DFT results

When LiBr (Fm-3m) is measured, the band gap is 7.6 eV. rock-salt lithium bromide (Fm-3m) was studied in r2SCANh, where its theoretical least direct gap equals 6.49 eV.
In the lab, PbTe (Fm-3m) shows a smallest direct gap of 0.32 eV (rocksalt, 300 K, direct). Within HSE06+D3, rock-salt lead monotelluride (Fm-3m) is found to have a theoretical least direct gap of 1.03 eV.
chalcopyrite manganese germanium phosphide (on the r2SCAN structure) was studied in r2SCANh, where its theoretical least direct gap equals 2.21 eV.
When Cu2CdGeS4 (Pmn21) is measured, the band gap is 2.05 eV (orthorhombic). Within optB88-vdW, wurtzite-stannite copper cadmium germanium sulfide (Pmn2_1) is found to have a theoretical least direct gap of 0.29 eV.
NaGe3P3 (Pmc2_1) was studied in B3LYP, where its theoretical least direct gap equals 2.55 eV.
In experiments on Li2In2SiSe6 (Cc), the optical gap is 2.54 eV (at an unstated temperature). Li2In2SiSe6 (Cc) was studied in DFT-LDA, where its theoretical least direct gap equals 1.38 eV.
Within r2SCAN+rVV10, Sc3CrO6 (R-3) is found to have a theoretical least direct gap of 3.05 eV.
quartz-type gallium(III) arsenate was studied in r2SCAN meta-GGA, where its theoretical least direct gap equals 4.20 eV.